Computed values

* antiperovskite CuCo₃N: hybrid DFT (HSE06) atomic volume 10.6 Å³ per atom
* In₂Al₅As₄Bi₃ [No. 160]: DFT (LDA) atomic volume 27.3 Å³ per atom
* AlAgTe₂ [No. 84]: MACE-MPA-0 (machine-learned potential) atomic volume 38.2 Å³ per atom [experiment: AlAgTe2 (I-42d): volume = 29.31 Å³/atom (diffraction)]
* ZnRuHf₂ [No. 123]: PET-OMAD-S (machine-learned potential) atomic volume 17.1 Å³ per atom
* Ta₃TeS [No. 63]: r2SCAN+D3(BJ) atomic volume 20.6 Å³ per atom
* ordered Zr₀.₅Ti₀.₅Te₂ [No. 10], -3% uniaxial strain parallel to [001]: DFT (LDA) atomic volume 26.6 Å³ per atom
* SrBaFr₂F₆ [No. 225]: OFR2 atomic volume 23.2 Å³ per atom
* Ga₇N₃Sb₄ [No. 146]: DFT (PBEsol) atomic volume 19.3 Å³ per atom
* WC-type NbN: r2SCAN+SOC atomic volume 10.9 Å³ per atom [experiment: volume = 10.44 Å³/atom (diffraction)]
* Lu2RuNi3 [R-3m]: DFT (PBEsol) atomic volume 14.7 Å³ per atom
* In₂Hf [No. 123]: vdW-DF-C09 atomic volume 23.0 Å³ per atom
* ScAsS [No. 129]: r2SCAN0 atomic volume 17.9 Å³ per atom
* AlY₃Sc₂N₆ [No. 65]: PET-OMAD-S (machine-learned potential) atomic volume 12.4 Å³ per atom
* Ir₇NiTa₄ [No. 12]: hybrid DFT (HSE06) atomic volume 14.9 Å³ per atom
* AsVO₄ [No. 141]: DFT (r2SCAN) atomic volume 11.9 Å³ per atom
* AuKRbP [No. 11]: DFT (LDA) atomic volume 27.1 Å³ per atom
* ZrN [No. 160]: hybrid DFT (HSE06) atomic volume 12.1 Å³ per atom [experiment: ZrN (Fm-3m): volume = 11.99 Å³/atom (diffraction)]
* Zr₃S₅Te [No. 156]: DFT (LDA) atomic volume 22.2 Å³ per atom
* In₄Al₃P₆Bi [No. 8]: DFT (PBEsol) atomic volume 24.5 Å³ per atom
* SiC [No. 156], +3% uniaxial strain parallel to [112̄0]: Vashishta (force field) atomic volume 10.4 Å³ per atom [experiment: unstrained SiC (R3m): volume = 10.35 Å³/atom (diffraction)]
* CuPdV₃ [No. 107]: r2SCAN+SOC atomic volume 13.2 Å³ per atom
* ordered NiTe₀.₂₅S₀.₇₅ [No. 6], +0.75% uniaxial strain parallel to [100]: rVV10 atomic volume 18.0 Å³ per atom
* ZnAg₂Sc₃ [No. 123]: hybrid DFT (HSE06) atomic volume 19.8 Å³ per atom
* HgZnTe2 [I-42d]: HISS atomic volume 31.3 Å³ per atom
* Cu₅AgPt₄ [No. 47]: DFT (r2SCAN) atomic volume 13.7 Å³ per atom
* AgPb2Br5 [C2/c], at 1 GPa: DFT (PBEsol) atomic volume 27.6 Å³ per atom [experiment: AgPb2Br5 (C2/c) at ambient pressure: volume = 29.22 Å³/atom (diffraction)]
* InAgSc₂ [No. 225]: DFT (r2SCAN) atomic volume 21.3 Å³ per atom
* LaCsS₂ [No. 166]: DFT (PBEsol) atomic volume 31.5 Å³ per atom
* ScLuGe₂ [No. 38]: AM05 atomic volume 19.6 Å³ per atom
* Zn₄BeSe₃Te₂ [No. 44], -0.5% uniaxial strain parallel to [010]: r2SCAN+SOC atomic volume 23.8 Å³ per atom
* MgGeN2 [R3m], +0.5% uniaxial strain along [0001]: hybrid DFT (HSE06) atomic volume 11.9 Å³ per atom
* PbCo₂Sc [No. 225]: DFT (LDA) atomic volume 14.5 Å³ per atom